Simulation summary

Calculations on GdMn2Si2 (I4/mmm) with optPBE-vdW yield a total magnetic moment per atom of 2.06 μ_B/atom. As measured, it has a saturation moment per atom of 0.9 μB (tetragonal ThCr2Si2-type, 5 K, vibrating sample magnetometry).
With HSE06, we obtain for a substitutional Zn impurity at the Cu site in Al1 Cu1 Se2 (P4<sub>2</sub>/m, #84) (sublattice concentration 1/8) (remark: doubtful: the cell's symmetry or starting geometry may have kept it from a lower structure) an average bond length at the dopant site (2 nearest neighbors) of 2.658 Å.
Calculations on a (100)-oriented Ru1 Si3 Sr1 surface (I4mm, #107) (film thickness 8.4 Å) with HSEsol yield a WF of 3.61 eV.
With PET-MAD-S 1.6 (machine-learned potential), we obtain for a neutral La antisite on the Ru site in La2 Ru2 Zn1 (C2/m, #12) (30-atom cell, chemical potentials of the pure elements) a ΔE<sub>f</sub> of 0.42 eV.
With r²SCAN, we obtain for antiperovskite La<sub>3</sub>InN (Pm-3m, #221) a unit cell dimension a of 5.138 Å. Measurements on it find a = 5.129 Å (powder X-ray diffraction).
Calculations on AgLiCdSiSeS3 (P1) with r²SCAN yield a m<sub>e</sub>* of 0.26 m_0.
Calculations on a substitutional Cd impurity at the Ga site (site 2 of 2) in Ga1 H1 S1 (P1, #1) (sublattice concentration 1/8) with SOGGA11-X (remark: doubtful) yield a theoretical largest gap near E<sub>F</sub> of 2.114 eV.
Calculations on Bi4 Sc5 Sn1 (I4/m, #87) with HISS yield a density of states within about 0.4 eV of the Fermi energy of 0.215 states/eV per atom.